Q: What does PET-OMat-S (machine-learned potential) give for FeCo2Rh (Pnma)?
A: The incompressibility is 14 GPa.

Q: What does DFT-PBEsol give for rhombohedral Zr₅Ga₂C₃ (R-3m, #166)?
A: The incompressibility is 147 GPa.

Task: estimate the PET-OMat-S (machine-learned potential) result for monoclinic Y₃GaSe₂ (C2/c, #15).
Answer: incompressibility 62 GPa

Q: What does DFT-PBEsol give for SrMoTeO6 (P312) (on the lattice of SrMnTeO6)?
A: The incompressibility is 143 GPa.

Q: What does SevenNet-l3i5 (machine-learned potential) give for WNiGa (Cmmm) (remark: doubtful: it relaxed to a cell whose proportions differ from the given one's by over 8%)?
A: The incompressibility is 202 GPa.

Q: What does MACE-MPA-0 (machine-learned potential) give for rhombohedral InGa₄P₃Bi₂ (R3m, #160)?
A: The incompressibility is 54 GPa.

Q: What does MACE-MPA-0 (machine-learned potential) give for monoclinic LaRuSnSi (P2₁/m, #11)?
A: The incompressibility is 90 GPa.

Q: What does DFT-PBEsol give for LiSbO3 (R-3c)?
A: The incompressibility is 153 GPa.

Q: What does MACE-MPA-0 (machine-learned potential) give for cubic MgZr₃C (Pm-3m, #221)?
A: The incompressibility is 113 GPa.

Measurements on RbH (Fm-3m) find a bulk modulus of 10 GPa (powder, high-pressure X-ray diffraction).
Task: estimate the DFT-PBEsol result for rock-salt RbH (Fm-3m).
Answer: incompressibility 12 GPa

Task: estimate the DFT-r2SCAN result for MnAl (Pm-3m) (remark: doubtful: the cell is unstable against strain in DFT).
Answer: incompressibility 94 GPa

Task: estimate the DFT-HSE06 result for antiperovskite Sc₃InN.
Answer: incompressibility 115 GPa

Task: estimate the DFT-HSE06 result for LaCoSiP (P4/nmm) (on the lattice of LaIrSiP).
Answer: incompressibility 42 GPa

Task: estimate the DFT-PBEsol result for tetragonal Al₂SnSe (I-42d, #122).
Answer: incompressibility 51 GPa

Task: estimate the HISS result for tetragonal Co₄ZnGa₃ (P4/mmm, #123).
Answer: incompressibility 209 GPa

Q: What does MACE-MPA-0 (machine-learned potential) give for PtCo3Al4 (P4/mmm)?
A: The incompressibility is 193 GPa.

Task: estimate the DFT-PBEsol result for tetragonal In₄SnSb₂Se (I-42m, #121).
Answer: incompressibility 40 GPa

Task: estimate the DFT-PBEsol result for rhombohedral Fe₆C₃N₂ (R-3m, #166) (keeping the Al₆C₃N₂ lattice) (remark: doubtful).
Answer: incompressibility 61 GPa

Task: estimate the PET-MAD-S 1.6+D3(BJ) (machine-learned potential) result for hexagonal KIBr₂ (P6₃/mmc, #194) (remark: doubtful: it relaxed to a cell whose proportions differ from the given one's by over 8%).
Answer: incompressibility 10 GPa

Task: estimate the DFT-PBEsol result for WPt4 (I4/m).
Answer: incompressibility 308 GPa

Q: What does DFT-HSE06 give for Ir3AgCu2Al2 (Pmmm)?
A: The incompressibility is 208 GPa.

Q: What does DFT-r2SCAN give for trigonal Ca₂Ni₃CuSnSi (P3m1, #156)?
A: The incompressibility is 73 GPa.

Q: What does DFT-r2SCAN give for tetragonal Zr₃Pd₅ (P4/mmm, #123) (keeping the Ti₃Pd₅ lattice)?
A: The incompressibility is 284 GPa.

Task: estimate the DFT-PBEsol result for tetragonal SrMnSb (P4/nmm, #129) (at p = 4.5 GPa).
Answer: incompressibility 68 GPa